First-principles data

- V3Tc2F15 (space group P-1): r2SCAN+U ΔHf -2.8 eV atom⁻¹
- Hg2As3I (space group C2/c): r2SCAN+D4 mass density 7.73 g cm⁻³, energy relative to competing phases 5 meV/atom
- LiCr2AsO6 (space group R3), element: Li: r2SCAN+U calculated energy gap Eg of the framework with all Li atoms removed 0.29 eV
- Cs4CoO2Te (space group I41/amd): r2SCAN magnetization M 0.0 Bohr magnetons per atom
- LiBi2AuSe4 (space group C2/c): r2SCAN mass density 7.38 g cm⁻³, energy relative to competing phases 31 meV/atom, E_coh per atom 2.99 eV atom⁻¹
- InP (indium monophosphide): r2SCAN mass density 4.70 g cm⁻³, energy relative to competing phases -281 meV/atom, E_coh per atom 3.27 eV atom⁻¹ [experiment: density = 4.787 g/cm³ (300 K), cohesive energy = 158.6 kcal/mol, or 3.439 eV per atom]
- LaNb3O6 (space group Cm): r2SCAN mass density 6.21 g cm⁻³, E_coh per atom 7.00 eV atom⁻¹
- DyB3O6 (dysprosium metaborate) (space group P21/c): r2SCAN+rVV10 ΔHf -2.9 eV atom⁻¹
- HgTaS3 (space group Cmcm): rev-vdW-DF2 magnetization M 0.0 Bohr magnetons per atom
- CaBi2Cl2 (space group P-3m1): HSE06 calculated energy band gap 0.0 eV
- CaHgPb (space group P63/mmc): r2SCAN cell volume per atom 28 Å^3/atom [experiment: volume = 25.62 Å³/atom (diffraction)]
- AuTaCl7 (space group C2): r2SCAN+D4 mass density 4.02 g cm⁻³, energy relative to competing phases 22 meV/atom
- La4ZrSnSb4 (space group I4/m): r2SCAN magnetization M 0.0 Bohr magnetons per atom
- Tl2PtS2 (space group Pbam): r2SCANh calculated energy band gap 0.5 eV
- BaMg2P2 (space group I4/mmm), element: Ba: r2SCAN, harmonic min ω_opt(Γ) (r2SCAN, < 0 if imaginary) 57 cm⁻¹, r2SCAN frequency of the highest-lying Γ phonon before the LO-TO correction 352 cm⁻¹, minimum r2SCAN phonon frequency at cell-doubling zone-boundary points (negative if imaginary) 28 cm⁻¹, r2SCAN imaginary soft-mode frequency (most negative value, 0 if none) 0 cm⁻¹, highest phonon frequency calculated with r2SCAN 391 cm⁻¹, mode-averaged phonon frequency ω_avg from the r2SCAN meta-GGA 210 cm⁻¹
- Cs2LiAlF6 (space group P-3m1): r2SCAN ΔHf -3.5 eV atom⁻¹